tetragonal Co<sub>2</sub>GePd<sub>2</sub>Si<sub>5</sub> in P4mm; DFT-LDA; DOS near E<sub>F</sub> (about ±0.2 eV): 0.523 states/eV per atom
α-zirconium; MS2; DOS near E<sub>F</sub> (about ±0.2 eV): 0.901 states/eV per atom; average electron speed at the Fermi level: 3.603 10⁵ m/s
orthorhombic TiWVN<sub>3</sub> (titanium tungsten vanadium nitride) in Imm2; r²SCAN; DOS near E<sub>F</sub> (about ±0.2 eV): 0.579 states/eV per atom
NaCl-type neodymium monoselenide; r²SCAN; DOS near E<sub>F</sub> (about ±0.2 eV): 1.714 states/eV per atom; average electron speed at the Fermi level: 1.541 10⁵ m/s; spin polarisation in the vicinity of the Fermi level: 83.20 %; Hill shear modulus: 29.90 GPa; Young's modulus E in the Hill approximation: 81.39 GPa; elastic modulus C<sub>11</sub>: 172.9 GPa
trigonal SnSi<sub>7</sub> (tin silicide) in P3m1, under uniaxial strain of +2.4% in the [0001] direction; GGA-PBEsol; DOS near E<sub>F</sub> (about ±0.2 eV): 0.134 states/eV per atom; elastic strain energy: 6.462 meV per atom; longitudinal stress in uniaxial tension (+) or compression (−): 3.933 GPa
monoclinic GeNi<sub>2</sub>Si in P2<sub>1</sub>; GGA-PBEsol; DOS near E<sub>F</sub> (about ±0.2 eV): 0.366 states/eV per atom
hexagonal Li<sub>2</sub>AuP (lithium gold phosphide) in P6<sub>3</sub>/mmc, ε<sub>biax</sub> = +1.2% in the (0001) plane; GGA-PBEsol; DOS near E<sub>F</sub> (about ±0.2 eV): 0.076 states/eV per atom; elastic strain energy: 3.137 meV per atom; average in-plane stress (σ<sub>xx</sub> + σ<sub>yy</sub>)/2 (tensile > 0): 2.687 GPa
CrMoN2 in R-3m; GGA-PBEsol (remark: not the ground state); DOS near E<sub>F</sub> (about ±0.2 eV): 0.642 states/eV per atom; average electron speed at the Fermi level: 3.660 10⁵ m/s; spin polarisation in the vicinity of the Fermi level: 38.16 %; maximum spin magnetic moment on a single atom: 2.504 μ_B
monoclinic Na<sub>6</sub>ZnSn<sub>2</sub> intermetallic in C2/m; GGA-PBEsol; DOS near E<sub>F</sub> (about ±0.2 eV): 0.114 states/eV per atom
orthorhombic Ta<sub>2</sub>NbC<sub>3</sub> (tantalum niobium carbide) in Amm2, at the lattice parameters of Ta<sub>2</sub>NbN<sub>3</sub>; GGA-PBE; DOS near E<sub>F</sub> (about ±0.2 eV): 0.710 states/eV per atom
trigonal MoS<sub>3</sub>SeTa in P3m1; r²SCAN+rVV10; DOS near E<sub>F</sub> (about ±0.2 eV): 0.390 states/eV per atom
orthorhombic CoNi<sub>2</sub>Si<sub>6</sub> (cobalt nickel silicide) in Immm, under uniaxial strain of -1% in the [010] direction; DFT-LDA; DOS near E<sub>F</sub> (about ±0.2 eV): 0.156 states/eV per atom
orthorhombic TiWAl<sub>2</sub> intermetallic in Cmmm; GGA-PBEsol; DOS near E<sub>F</sub> (about ±0.2 eV): 0.541 states/eV per atom; average electron speed at the Fermi level: 4.195 10⁵ m/s; Drude ħω_p (rms average over x, y and z): 4.813 eV; product of resistivity and electron mean free path, averaged over directions: 12.79 10⁻¹⁶ Ω m²
MoAg in Cmmm, +0.8% biaxial strain in the (001) plane; DFT-LDA; DOS near E<sub>F</sub> (about ±0.2 eV): 0.698 states/eV per atom; average electron speed at the Fermi level: 5.703 10⁵ m/s; elastic strain energy: 2.308 meV per atom; average in-plane stress (σ<sub>xx</sub> + σ<sub>yy</sub>)/2 (tensile > 0): 3.081 GPa
orthorhombic TiNiSi<sub>4</sub> (titanium nickel silicide) in F222; GGA-PBEsol; DOS near E<sub>F</sub> (about ±0.2 eV): 0.562 states/eV per atom
monoclinic Ni<sub>3</sub>Cu<sub>3</sub>Sn<sub>2</sub> intermetallic in Pm, under 3 GPa pressure; GGA-PBE; DOS near E<sub>F</sub> (about ±0.2 eV): 0.502 states/eV per atom
rhombohedral CaGeSi in R3m; PBE+D3; DOS near E<sub>F</sub> (about ±0.2 eV): 0.198 states/eV per atom; average electron speed at the Fermi level: 4.280 10⁵ m/s
orthorhombic NbPb<sub>2</sub>Si<sub>2</sub>Ti<sub>3</sub> in Pmmm, under 16 GPa pressure; r²SCAN; DOS near E<sub>F</sub> (about ±0.2 eV): 0.572 states/eV per atom
Sn2Si2Ge3C in Cm, +3% biaxial strain in the (100) plane, other dimensions held; GGA-PBE; DOS near E<sub>F</sub> (about ±0.2 eV): 0.193 states/eV per atom; elastic strain energy: 18.28 meV per atom; average in-plane stress (σ<sub>xx</sub> + σ<sub>yy</sub>)/2 (tensile > 0): 4.117 GPa
orthorhombic NiGe in Pnma; DFT-LDA; DOS near E<sub>F</sub> (about ±0.2 eV): 0.327 states/eV per atom
C54 TiSi2 in Fddd; RPBE; DOS near E<sub>F</sub> (about ±0.2 eV): 0.366 states/eV per atom
tetragonal CdS<sub>2</sub>Sn<sub>4</sub>Te<sub>3</sub> in I4mm; GGA-PBEsol; DOS near E<sub>F</sub> (about ±0.2 eV): 0.204 states/eV per atom
rock-salt gadolinium(III) nitride; GGA-PBEsol; DOS near E<sub>F</sub> (about ±0.2 eV): 0.059 states/eV per atom; spin polarisation in the vicinity of the Fermi level: 72.40 %; maximum spin magnetic moment on a single atom: 6.810 μ_B; vs lab value: GdN (Fm-3m): ordered moment = 7 μB (film, 79.4 nm, for Gd, SQUID saturation magnetisation)
rhombohedral Hf<sub>3</sub>Ti<sub>3</sub>N<sub>4</sub> (hafnium titanium nitride) in R32, under 16 GPa pressure; r²SCAN; DOS near E<sub>F</sub> (about ±0.2 eV): 0.367 states/eV per atom
tetragonal ditantalum boride in I4/mcm; GGA-PBEsol; DOS near E<sub>F</sub> (about ±0.2 eV): 0.472 states/eV per atom
tetragonal Mg<sub>6</sub>CdSn intermetallic in P4/mmm; DFT-LDA (remark: doubtful: the cell isn't fully relaxed); DOS near E<sub>F</sub> (about ±0.2 eV): 0.402 states/eV per atom
B2 RuAl in Pm-3m, +2.4% biaxial strain in the (001) plane, other dimensions held; GGA-PBEsol; DOS near E<sub>F</sub> (about ±0.2 eV): 0.822 states/eV per atom; average electron speed at the Fermi level: 5.387 10⁵ m/s; average in-plane stress (σ<sub>xx</sub> + σ<sub>yy</sub>)/2 (tensile > 0): 10.62 GPa
rhombohedral Ca<sub>2</sub>Mg<sub>3</sub>Si (calcium magnesium silicide) in R-3m; GGA-PBE; DOS near E<sub>F</sub> (about ±0.2 eV): 0.669 states/eV per atom
tetragonal Fe<sub>2</sub>Co<sub>2</sub>N (iron cobalt nitride) in P4/mmm, ε<sub>biax</sub> = -2.4% in the (001) plane; LAK; DOS near E<sub>F</sub> (about ±0.2 eV): 0.579 states/eV per atom; spin polarisation in the vicinity of the Fermi level: -77.71 %; maximum spin magnetic moment on a single atom: 2.843 μ_B
SbTaP2I2 in P-6m2, on the lattice of SbTaAs2I2; GGA-PBEsol; DOS near E<sub>F</sub> (about ±0.2 eV): 0.503 states/eV per atom
rhombohedral MoCu intermetallic in R-3m; r²SCAN; DOS near E<sub>F</sub> (about ±0.2 eV): 0.679 states/eV per atom; average electron speed at the Fermi level: 6.152 10⁵ m/s
tetragonal MnFeCo<sub>6</sub> intermetallic in P4/mmm, under biaxial strain of +1.6% in the (110) plane, other dimensions fixed; GGA-PBEsol (remark: doubtful); DOS near E<sub>F</sub> (about ±0.2 eV): 1.216 states/eV per atom; spin polarisation in the vicinity of the Fermi level: -58.88 %; maximum spin magnetic moment on a single atom: 2.609 μ_B; elastic strain energy: 8.222 meV per atom; average in-plane stress (σ<sub>xx</sub> + σ<sub>yy</sub>)/2 (tensile > 0): 7.663 GPa